Simulation summary

[vdW-DF2] Fe₂PtPdSi₂ (No. 99), Os_Fe, 1 in every 8 substituted: electronic density of states near the Fermi level (within about 0.4 eV) = 0.592 states/eV per atom, spin polarisation of the electronic states near the Fermi level = -60.04 %, M_tot per cell = 14.44 Bohr magnetons, largest atomic spin magnetic moment = 2.115 Bohr magnetons
[DFT-r2SCAN] BaMgAu₂, (112̄0) thin film, slab thickness of about 14 Å, surface indexed in the ordered cell: calculated bandgap = 0.00 eV
[DFT-r2SCAN] RuNi4 (I4/m): electronic density of states near the Fermi level (within about 0.4 eV) = 1.492 states/eV per atom
[DFT-r2SCAN] WVO4 (Pbcn), (010) surface, 16.6 Å film (remark: not the ground state): largest atomic spin magnetic moment = 2.155 Bohr magnetons
[DFT-r2SCAN] VAu8 (I4/mmm), (001) surface, 6.0 Å film (remark: not the ground state): WF = 4.96 eV
[DFT-HSE06] Al₈P₇As (No. 6), neutral Hᵢ, 32-atom supercell, elemental reference states (remark: doubtful: it includes the strain energy of another functional's geometry): E_form = 2.38 eV
[DFT-HSE06] MgLaPd₂Al (No. 129), (100) slab, 8.5 Å thick layer (remark: doubtful: it includes the strain energy of another functional's geometry): surface energy σ = 1.05 J/m^2
[rMS-RPBEl] Cr₉CoIr₂ (No. 71): volume = 11.8 Å³/atom
[DFT-PBEsol] W₂Ir₉Pd (No. 123), Cu_Pd, 1 in every 4 substituted: ΔE_sub = 0.01 eV
[DFT-PBEsol] SnGe₃SSe₃ (No. 6): ΔHf = -0.30 eV atom⁻¹
[DFT-r2SCAN] NbRhNi (No. 38), (100) slab, 17.3 Å thick layer: WF = 4.45 eV
[MACE-MPA-0 (machine-learned potential)] Cr₂Pt₆B (No. 225): volume = 14.7 Å³/atom
[DFT-PBEsol] CaCuZnAl (No. 160), (112̄0) slab, 8.5 Å thick layer: electronic density of states near the Fermi level (within about 0.2 eV) = 0.506 states/eV per atom
[DFT-r2SCAN] Ba₂TaN₃ (No. 15), C_N (site 1 of 4), 1 in every 12 substituted: M_tot per cell = 1 Bohr magnetons, largest atomic spin magnetic moment = 0.377 Bohr magnetons
[DFT-r2SCAN] LaH2Cl, neutral H vacancy (6-fold site) in a sheet, 72-atom cell: calculated max. energy gap near EF = 1.612 eV, calculated E_LUMO − E_HOMO = 0.915 eV
[DFT-PBEsol] Mg₃Y₃PdAuCu (No. 143), neutral V_Y, 27-atom supercell, elemental reference states: E_form = 2.66 eV
[DFT-PBEsol] NbW₄Mo (No. 38), (010) slab, 7.9 Å thick layer: WF = 4.17 eV
[DFT (LDA)] Sr₂PbS₃ (No. 15): mh* (harmonic average over directions) = 1.014 m0
[DFT-r2SCAN] rhombohedral LiNbO₃ (No. 161), Lu_Nb, 1 in every 8 substituted: M_tot per cell = 2 Bohr magnetons, largest atomic spin magnetic moment = 0.737 Bohr magnetons
[DFT-r2SCAN] rock-salt KBr (No. 225), (001) slab, 16.4 Å thick layer: surface energy σ = 0.13 J/m^2
[PBEsol+D3] BiSeBr (No. 186): calculated direct band gap = 1.356 eV [lab value: BiSeBr (Pnma): smallest direct gap 1.54 eV (film, room-temperature photoluminescence peak)]
[DFT-PBEsol] Zr₃Pd₂In (No. 123): lowest q = 0 optical phonon frequency ν_opt (minus sign if imaginary) = 71.30 cm-1
[HSE12s] τ-MnAl (P4/mmm), Fe substituting for Al, 1 in 16 (remark: doubtful): M_tot per cell = 62 Bohr magnetons
[DFT-PBEsol] MnTiF6 (R-3), neutral F vacancy, 32-atom cell (remark: doubtful: the moment doesn't fit the electron count, so bands are partly filled on this k-mesh): M_tot per cell = 19.99 Bohr magnetons, largest atomic spin magnetic moment = 4.287 Bohr magnetons
[DD-RSH-CAM] orthorhombic ZnSiN2 (Pna21), Pt substituting for Zn, 1 in 8: calculated max. energy gap near EF = 2.927 eV, calculated E_LUMO − E_HOMO = 2.927 eV, M_tot per cell = 2 Bohr magnetons, largest atomic spin magnetic moment = 1.102 Bohr magnetons
[DFT-r2SCAN] Ir₅Rh (No. 38), (110) slab, 4.6 Å thick layer: WF = 5.29 eV
[DFT-r2SCAN] Ti₄NbCN₄ (No. 160), neutral V_N (site 2 of 4), 40-atom supercell, elemental reference states: E_form = 2.89 eV
[DFT-PBEsol] Mg₂CdZnO₄ (No. 121), Cu_Cd, 1 in every 8 substituted: M_tot per cell = 1 Bohr magnetons, largest atomic spin magnetic moment = 0.576 Bohr magnetons
[r²SCAN+rVV10] NbCrP (No. 157), As_P (next to 6 Cr and 3 Nb), 1 in every 9 substituted: electronic density of states near the Fermi level (within about 0.4 eV) = 0.584 states/eV per atom, M_tot per cell = 0.000 Bohr magnetons, largest atomic spin magnetic moment = 0.000 Bohr magnetons
[r²SCAN+SOC] CaYNi2As2 (P-3m1), Na substituting for Ca, 1 in 4: electronic density of states near the Fermi level (within about 0.4 eV) = 0.533 states/eV per atom
[DFT-HSE06] Ba₄Au₅Ge₃ (No. 8), neutral Au_Ge (next to 2 Au and 1 Ge), 36-atom supercell, elemental reference states (remark: doubtful: it includes the strain energy of another functional's geometry): E_form = 0.14 eV
[DFT-HSE06] Rb₂NaLiTe₂ (No. 115) (remark: doubtful): mh* (harmonic average over directions) = 0.926 m0